formula; symmetry; system; experiment; functional; remark; highest zone-center phonon [cm-1]
tetragonal In3Ga2Al2P7; No. 119; -; -; hybrid DFT (HSE06); without LO-TO splitting; 455
monoclinic bismuth sulfobromide; No. 11; -; BiSBr (Pnma): highest zone-centre phonon 287 cm⁻¹ (at room temperature, by Raman spectroscopy, on crystals); HSE06+D3; without LO-TO splitting; 265
tetragonal In5As4Sb; No. 119; ε_[001] = +1.6%, uniaxial; -; GFN1-xTB (tight binding); without LO-TO splitting; 234
tetragonal MgCdSe2; No. 122; -; -; DFT-PBEsol; without LO-TO splitting; 288